Calculated properties

According to vdW-DF-C09, a neutral Au antisite on the Ca site in CaYAu<sub>2</sub>Ga<sub>4</sub> [Amm2] (32-atom cell, from the pure elements) (remark: doubtful: it includes the strain energy of another functional's geometry) has an E<sub>form</sub> of 2.56 eV.
At the mBEEF level, the (101) facet of Mg<sub>4</sub>HfAg<sub>5</sub> [P4/mmm] (12.5 Å film) (remark: doubtful: it includes the strain energy of another functional's geometry) shows a surface energy of 1.18 J/m2.
At the DFT (PBEsol) level, a (100) slab of Pd<sub>2</sub>Zn<sub>5</sub> (about 13 Å thick) shows a work function Φ of 4.46 eV.
According to DFT (r2SCAN), Fr<sub>2</sub>NaInF<sub>6</sub> [Fm-3m] has a formation energy from the elements of -2.97 eV per atom.
According to DFT (r2SCAN), the (11-20) facet of SrCoSeO<sub>6</sub> [P312] (4.9 Å film) has a surface energy of 0.63 J/m2.
According to HISS, a 2D slab of UO<sub>2</sub>F<sub>2</sub> [R-3m] (3 layers) has an electron affinity χ of 4.77 eV.
At the hybrid DFT (HSE06) level, the (11-20) facet of ordered Mg<sub>0.4</sub>Zn<sub>0.6</sub>S<sub>0.2</sub>Te<sub>0.8</sub> [R3m] (8.6 Å film) shows an ionization potential (IP) of 5.90 eV.
According to AM05, a neutral Tl interstitial in Li2TlBiCl6 [R-3] (30-atom cell) has a M<sub>tot</sub> per cell of 1 Bohr magnetons and a max. atomic spin moment m<sub>s</sub> of 0.639 Bohr magnetons.
According to DFT (r2SCAN), a neutral Ti vacancy (14-fold site) in Ti<sub>4</sub>GaC<sub>2</sub> [Cmcm] (42-atom cell) has an electronic density of states near the Fermi level (within about 0.4 eV) of 0.504 states/eV per atom.
According to vdW-DF-C09, a (101) film of ScAgAs2 (about 11 Å thick (on the ordered crystal's own axes)) has a calculated energy band gap of 0.00 eV.
At the r2SCAN+SOC level, a neutral Cu antisite on the Ir site in HfIrCu<sub>4</sub> [F-43m] (24-atom cell) shows an electronic density of states near the Fermi level (within about 0.4 eV) of 0.525 states/eV per atom.
At the hybrid DFT (HSE06) level, a neutral O vacancy (site 2 of 3) in PbSnO<sub>3</sub> [C2/c] (40-atom cell) shows a calculated widest band gap in the vicinity of the Fermi level of 2.161 eV and a calculated energy gap between occupied and unoccupied states of 2.161 eV. In the lab, undoped PbSnO3 (Fd-3m) shows a band gap of 2.8 eV (powder, UV-vis diffuse reflectance).
At the DFT (r2SCAN) level, a neutral Te antisite on the In site in Ni<sub>2</sub>InTe [Pbcm] (32-atom cell) shows a mean radial displacement of the defect's first coordination shell (positive outward) of -0.080 angstrom and a max. displacement of host atoms of 0.117 angstrom.
At the hybrid DFT (HSE06) level, the (110) facet of Sc<sub>4</sub>ZrZn [P4/mmm] (6.8 Å film) shows a calculated energy band gap of 0.00 eV.
According to BEEF-vdW, the (100) facet of Ba<sub>2</sub>Ag<sub>3</sub>Se<sub>2</sub>S<sub>2</sub> [I4/mmm] (4.8 Å film) has a work function Φ of 4.04 eV.
At the r2SCAN+D3(BJ)-ATM level, Al incorporated on the Zn sublattice in Mg<sub>2</sub>SnZnO<sub>4</sub> [Pmm2] (1 in 4) shows a calculated widest band gap in the vicinity of the Fermi level of 0.923 eV and a calculated energy gap between occupied and unoccupied states of 0.000 eV.
At the optPBE-vdW level, a (10-10) slab of Zr<sub>3</sub>Ir<sub>2</sub>PdAl<sub>3</sub> (about 12 Å thick (on the ordered crystal's own axes)) shows an electronic density of states near the Fermi level (within about 0.2 eV) of 0.690 states/eV per atom.
According to hybrid DFT (HSE06), S incorporated on the Br sublattice (site 2 of 2) in Cs<sub>4</sub>HClBr<sub>2</sub> [P2/m] (1 in 8) has an energy of substitution of 3.01 eV.
At the HISS level, Cu7Al3 [C2/m] shows an electronic density of states near the Fermi level (within about 0.2 eV) of 0.198 states/eV per atom.
According to DFT (LDA), a (10-10) slab of CaSn<sub>2</sub> (about 12 Å thick, with Ga for the outermost Sn) has a work function Φ of 4.21 eV.
At the DFT (r2SCAN) level, a neutral Sr vacancy in Ba2SrNBi [P4/mmm] (30-atom cell) (remark: doubtful) shows a calculated widest band gap in the vicinity of the Fermi level of 0.306 eV.
According to vdW-DF3-opt2, the (001) facet of WPd<sub>12</sub> [Im-3] (11.0 Å film) has an electronic density of states near the Fermi level (within about 0.2 eV) of 1.125 states/eV per atom.
According to DFT (PBEsol), the (010) surface of Nb2WTiO8 [Cmmm] (6.9 Å film) has an electronic density of states near the Fermi level (within about 0.2 eV) of 0.718 states/eV per atom.
According to r2SCAN+rVV10, a neutral Ti antisite on the Mg site in MgAg<sub>2</sub>TiSe<sub>4</sub> [I-4] (32-atom cell) has a M<sub>tot</sub> per cell of 2 Bohr magnetons and a max. atomic spin moment m<sub>s</sub> of 1.311 Bohr magnetons.